[hybrid DFT (HSE06)] Mg2CdTeSe2 [Cmc21, no. 36]: theoretical smallest direct gap = 2.82 eV
[hybrid DFT (HSE06)] LiGdO2 [Pnma, no. 62]: theoretical smallest direct gap = 5.98 eV
[r2SCAN, from the optical spectrum] Ca3Pd4Ge4 [Immm, no. 71]: Drude plasma energy ħω_p = 3.68 eV
[DFT (r2SCAN)] As2TeSe2 [C2/m, no. 12]: incompressibility = 18 GPa
[HSEsol, of the electrons alone, at long wavelengths] La2Zr2O7 [Fd-3m, no. 227]: n = 2.056, Δn = 0.000
[r2SCAN+rVV10, harmonic] Ba2TeO5 [C2/c, no. 15]: minimum r2SCAN phonon frequency at cell-doubling zone-boundary points (negative if imaginary) = -18 cm⁻¹, highest q = 0 phonon frequency from the analytic part of the r2SCAN dynamical matrix = 712 cm⁻¹, r2SCAN-calculated lowest optical vibrational frequency at Γ (minus sign for imaginary modes) = 37 cm⁻¹, ω_max (r2SCAN) = 747 cm⁻¹, largest-magnitude imaginary frequency in the r2SCAN phonon spectrum (shown as negative, 0 if none) = -18 cm⁻¹
[r2SCAN+rVV10] Zr2Zn [I4/mmm], (102) surface: electron work function = 3.8 eV
[derived from displacements and Berry phases for the dielectric response (r2SCAN+U)] CoSb2O6 [P42/mnm, no. 136]: ω_min of the polar optical modes = 213 cm⁻¹
[DFT (r2SCAN)] CaCuGe2 [Cmcm, no. 63]: magnetic moment = 0.0 Bohr magnetons per atom
[AMSET without the carriers' screening of phonons (r2SCAN's bands fitted to HSE06's, with spin-orbit coupling)] Cu2CdO4 [I41/a, no. 88]: AMSET-calculated electron mobility μe at room temperature = 27 cm² V⁻¹ s⁻¹, AMSET power factor at room temperature and optimal electron doping = 8.7 μW/(cm K²), n-type Seebeck coefficient S (10¹⁹ cm⁻³, 300 K, AMSET) = -363 μV/K, ZT at optimal n-type doping (T = 300 K, assumed κL) = 0.21, μe (AMSET, 300 K, second-best axis) = 36 cm² V⁻¹ s⁻¹, intrinsic electron–polar-phonon scattering rate at room temperature = 41.6 per ps
[perturbation theory (r2SCAN)] Sr2La2O5 [C2/c, no. 15], temperature: 600, bands: hse06, carriers: electrons, doping: 19: optical dielectric constant (AMSET input) = 3.9
[r2SCAN+rVV10] NaInTe2 [Ibam, no. 72]: theoretical energy band gap = 1.0 eV
[Ziman's formula (on r2SCAN's electron-phonon coupling, with PBEsol's spin-orbit correction)] Ba3LaAu4 [P4/mmm]: temperature coefficient of the phonon-limited resistivity at room temperature (r2SCAN, with any spin-orbit correction) = 0.338 % per K
[DFT (r2SCAN)] CuIn3P2Te2 [P-4m2, no. 115]: max. principal κL (300 K, BTE, r2SCAN) = 12.71 W/(m·K)
[DFT (r2SCAN)] Ag2CdSiTe4 [I-42m, no. 121]: theoretical Kane energy parameter of the lowest vertical band-to-band transition = 3.91 eV
[DFT (r2SCAN)] MgZnSi2P4 [I-4, no. 82]: volumetric mass density = 2.81 g/cm^3, formation energy ΔEcp relative to the most competing phases = 16 meV atom⁻¹, cohesive energy per atom = 3.71 eV/atom
[DFT (r2SCAN)] Sc3SeS2 [P63/mmc]: ΔEf = -2.0 eV/atom
[r2SCAN, harmonic] double perovskite Ba2ScNbO6: ω_max (r2SCAN) = 794 cm⁻¹, minimum r2SCAN phonon frequency at cell-doubling zone-boundary points (negative if imaginary) = 89 cm⁻¹, edge wavenumber ratio ν_high/ν_low for the first gap in the r2SCAN lattice vibration spectrum (1 in the absence of a gap) = 1.06, octahedral tilt mode frequency (r2SCAN, negative if imaginary) = 108.9 cm⁻¹
[DFT (r2SCAN)] Cs3AlO3 [P21/c, no. 14], (010) surface plane: valence band maximum below the vacuum level = 2.4 eV
[DFT (r2SCAN)] SmNi2Ge2 [I4/mmm], (103) surface, no spin: electron work function = 4.1 eV
[an optimally tuned hybrid with spin-orbit coupling] ZnCN2 [I-42d, no. 122]: theoretical energy band gap = 6.0 eV [experiment: band gap = 4.32 eV (indirect gap)]
[phonons alone in r2SCAN, at 300 K] rock-salt YAs [Fm-3m]: electron MFP at room temperature (r²SCAN, incl. SOC correction if any) = 30.5 nm, phonon contribution to the electrical resistivity at room temperature = 35.57 micro-ohm cm
[hybrid DFT (HSE06)] Mg4ZnSe5 [Cmc21]: ΔEf = -1.3 eV/atom
[DFT (r2SCAN)] rock-salt YC: magnetic moment = 0.0 Bohr magnetons per atom
[phonons alone in r2SCAN, at 300 K] Sc2IrIn [P4/mmm]: electron λ_mfp (300 K, r2SCAN) = 6.3 nm
[DFT (r2SCAN)] Sc2Hf3Ge4 [Pnma]: incompressibility = 114 GPa
[DFT (r2SCAN)] Cu4TiTe4 [P-43m, no. 215]: shear modulus G = 27 GPa, elastic modulus (E) = 70 GPa
[Boltzmann equation in r2SCAN] pyrochlore Gd2Sn2O7: off-diagonal share of the lattice thermal conductivity at room temperature from r2SCAN Boltzmann transport = 11.00 %, mean relative phonon linewidth at room temperature (r2SCAN) = 3.1 %
[HSE06+D3] AsS2 [C2], temperature: 300: HSE06 lattice thermal conductivity κ_lat in the c direction at room temperature from the phonon Boltzmann equation = 1.30 W/(m·K)
[DFT (r2SCAN)] BiInO4 [P2/c, no. 13]: incompressibility = 146 GPa
[hybrid DFT (HSE06)] Na2GeSe3 [P21/c, no. 14]: theoretical energy band gap = 2.7 eV [experiment: band gap = 2.6 eV (absorption edge in optical transmission)]
[DFT (r2SCAN)] Cu3Ru4O12 [Im-3, no. 204], (321) surface plane: γ_surf = 1.5 J/m^2